* calcio-olivine (Ca₂SiO₄): r2SCAN atomic volume 14 Å^3/atom [experimental value: volume = 13.72 Å³/atom (diffraction)]
* zinc-blende SiGe, -1% uniaxial strain along [001]: r2SCAN hole eff. mass (directional harmonic avg.) 0.172 m0, elastic strain energy 0.856 meV per atom, uniaxial normal stress (compression negative) -1.212 GPa
* Cd₂Zn₄SeTe₅ (P3m1, no. 156): PET-OMat-S (machine-learned potential) Hill shear modulus 17.53 GPa, VRH Young's modulus 45.79 GPa, elastic modulus C11 64.45 GPa, elastic modulus C12 26.21 GPa, elastic modulus C13 24.05 GPa, elastic modulus C33 77.77 GPa
* RbPtO₆I (P3̄1m, no. 162): OFR2 (remark: doubtful: it includes the strain energy of another functional's geometry) total-energy difference E − E(ordered P312) 247.1 meV per atom
* NiLi₈ (I4/mmm, no. 139): PET-OMat-S (machine-learned potential) Hill shear modulus 8.17 GPa, VRH Young's modulus 21.41 GPa, elastic modulus C11 33.53 GPa, elastic modulus C12 7.90 GPa, elastic modulus C13 15.09 GPa, elastic modulus C33 25.94 GPa
* Hf4CuAu3Ge8 (I-42m): PET-OMat-S (machine-learned potential) bulk modulus B0 110 GPa
* W2CoAl3 (R-3m): BLYP electronic density of states near the Fermi level (within about 0.2 eV) 0.306 states/eV per atom
* Nb₁₂InAl₃ (Pmmm, no. 47): vdW-DF-C09 electronic density of states near the Fermi level (within about 0.4 eV) 1.211 states/eV per atom